Simulation summary

MoN in Pm-3m was studied in r2SCAN, where its incompressibility equals 334 GPa. Experimentally, MoN (δ, hexagonal) has a bulk modulus of 345 GPa.
Within r2SCAN, Cr₃C₂N in P6̄2m, No. 189 is found to have a magnetic moment of 0.00 μB per atom.
Within r2SCANh, Zn2GaPN4 in I-4 is found to have a magnetic moment of 0.00 μB per atom.
ScAuSi in F4̄3m, No. 216 was studied in r2SCAN, where its average volume per atom equals 19.4 Å3/atom. Measurements on ScAuSi (P-6m2) find a volume of 17.42 Å³/atom (diffraction).
pyrochlore FeF₃ was studied in r2SCAN+U, where its density equals 2.69 g cm⁻³ and its energy relative to competing phases equals 31 meV/atom. In experiments on FeF3 (R-3c), the density is 3.52 g/cm³ (293 K).
Within r2SCAN, ScSe in P6₃/mmc, No. 194 is found to have a ρ(300 K) for 8 nm × 8 nm wire from r2SCAN of 32.4 μΩ·cm.
LaRhSi in P2₁3, No. 198 (spin-orbit: if heavy) was studied in r2SCAN with the coupling to phonons, where its Sommerfeld constant from r2SCAN with any spin-orbit coupling correction included equals 2.73 mJ/(mol K²).
Within r2SCAN, LiSc₂O₃ in P6₃/mmc, No. 194 (remark: the magnetic order is undecided) is found to have a maximum local moment m_max of 0.20 μ_B, a volume magnetization μ_0M of 0.00 T, an abs(P(E_F)) of 0.00 % and a magnetic energy difference ΔE = E_other − E_FM (lowest-energy other order) of -1 meV per magnetic atom.
Within r2SCAN, LuRh2In in Fm-3m is found to have a magnetic moment of 0.00 μB per atom.
Within first-order quasi-harmonic phonons in HSE06 (with r2SCAN's k-mesh correction), Sc₂ZrS₅ in C2/m, No. 12 is found to have a mean atomic volume at 300 K from the HSE06 hybrid functional with lattice vibrations included of 22.87 Å3/atom and an absolute ratio of negative- to positive-Grüneisen mode contributions to thermal expansion at 300 K (HSE06) of 1 %.
thortveitite-type Mg₂As₂O₇ was studied in HSE06, where its calculated minimum direct energy gap equals 5.58 eV, its density equals 3.96 g cm⁻³ and its energy relative to competing phases equals -4 meV/atom. As measured, Mg2As2O7 (C2/m) has a density of 3.982 g/cm³ (thortveitite type, directly measured density).
Within r2SCAN, Cs₂K₂Se in R3̄m, No. 166 is found to have a magnetic moment of 0.00 μB per atom.